Calculated properties

Mo4SSe3Te4 [P3m1, No. 156], substitutional Br on the Te site (site 4 of 4), 1 in 12
functional: r2SCAN+rVV10
a: 3.394 angstrom
c-axis lattice parameter: 27.01 angstrom
average bond length at the dopant site (3 nearest neighbors): 2.607 angstrom
change in average atomic volume: -0.699 %

ScAlO3 [R3c]
functional: SevenNet-l3i5+D3(BJ) (machine-learned potential)
isotropic shear modulus μ (Hill approximation): 98.88 GPa
Young's modulus (Voigt–Reuss–Hill average): 253.5 GPa
single-crystal elastic constant C11: 372.3 GPa
single-crystal elastic constant C12: 174.8 GPa
single-crystal elastic constant C13: 112.1 GPa
single-crystal elastic constant C33: 254.8 GPa
experiment: ScAlO3 (perovskite, Pnma): shear modulus = 140 GPa (isotropic aggregate)

MnP-type PdSi, (100)-oriented surface, 5.6 Å film
functional: DFT-PBEsol
electron work function: 4.89 eV

YSc2InGa2N6 [Cm]
functional: PET-OMat-S (machine-learned potential)
volume per atom: 11.9 A^3/atom

rock-salt SnSe, (001)-oriented surface, 17.8 Å film
functional: DFT-HSE06
electron affinity χ: 3.70 eV
experiment: SnSe (orthorhombic (GeS-type, Pnma)): electron affinity = 4.03 eV ((100) face, photoemission plus optical absorption)

Sn3GeO8 [Cmmm, No. 65], substitutional vanadium on the Sn site (site 1 of 2), 1 in 6
functional: DFT-r2SCAN
remark: doubtful
substitution energy: -2.13 eV

Ti3Pt3Ge2Si [I-4m2, No. 119]
functional: PET-OMat-S+D3(BJ) (machine-learned potential)
minimum optical phonon frequency ω_min at the Γ point (imaginary modes negative): 87.05 cm⁻¹

InGa2Al3N6 [P3m1, No. 156]
functional: AM05
calculated largest gap near EF: 1.091 eV
calculated gap between the highest occupied and lowest unoccupied levels: 1.091 eV

InGaAl2O6 [R3, No. 146]
functional: DFT-PBEsol
a: 5.113 angstrom
c-axis lattice parameter: 13.68 angstrom

NiO [Fm-3m], (110) surface, 4.4 Å film
functional: DFT-PBEsol
remark: not the ground state; doubtful
spin polarization near EF: -0.68 %
maximum spin magnetic moment on a single atom: 0.191 Bohr magnetons

Li2TaNbO6 [R3, No. 146], substitutional Mo on the Nb site, 1 in 4
functional: DFT-PBEsol
remark: doubtful
net spin magnetization integrated over the cell: 0.998 Bohr magnetons
maximum spin magnetic moment on a single atom: 0.679 Bohr magnetons

CsKS [F-43m, No. 216]
functional: HSE06@PBE
calculated band gap Eg: 3.05 eV

GeBi2Te4 [R-3m, No. 166], isolated sheet, 1 layer
functional: DFT (LDA)
ionisation energy: 5.39 eV

monoclinic CsHSO4, substitutional P on the O site (site 3 of 4), 1 in 16
functional: SevenNet-0 (machine-learned potential)
substitution energy: 4.47 eV

W2MoGeSi5 [Cm, No. 8], (010)-oriented surface, 9.1 Å film
functional: DFT-r2SCAN
remark: doubtful: it includes the strain energy of another functional's geometry
surface energy: 2.27 J/m²

HfTaPtSe6, isolated sheet
functional: DFT-r2SCAN
electron work function: 4.58 eV

beta-Ga2O3 [C2/m, No. 12]
functional: DFT-PBE
calculated band gap Eg: 2.30 eV
experiment: band gap = 5.0 eV (β)

Au5Sb [R32, No. 155]
functional: DFT-PBEsol
a: 5.142 angstrom
c-axis lattice parameter: 14.21 angstrom
density: 16.94 g/cm^3
nearest-neighbor distance averaged over all atoms: 2.901 angstrom
average bond length from Sb to its 12 closest atoms: 2.953 angstrom

orthorhombic tridymite (SiO2) [C2221], (110) surface, 4.3 Å film
functional: DFT-PBEsol
surface energy: 0.55 J/m²
experiment: SiO2 (amorphous): mean surface energy = 0.259 J/m² (296 K, heat of solution)

TaNbO3 [Cm, No. 8]
functional: revTPSS
remark: doubtful: it includes the strain energy of another functional's geometry
ΔHf: -2.23 eV atom⁻¹

Sn2S3Se [Imm2, No. 44], substitutional N on the S site (site 3 of 3), 1 in 12
functional: DFT (LDA)
calculated gap between the highest occupied and lowest unoccupied levels: 0.077 eV

TiSeTe [R3m, No. 160], isolated sheet, 1 layer
functional: PBE+D3(BJ)
ΔHf: -0.68 eV atom⁻¹

AuIn, (110) film, about 8 Å thick, with Cu for the outermost Au
functional: DFT-PBEsol
remark: doubtful
density of states N(E) averaged over approximately EF ± 0.2 eV: 0.383 states/eV per atom

W3MoS7Te [Cm, No. 8], isolated sheet, 1 layer
functional: PBE0@PBE
calculated lowest direct bandgap: 2.927 eV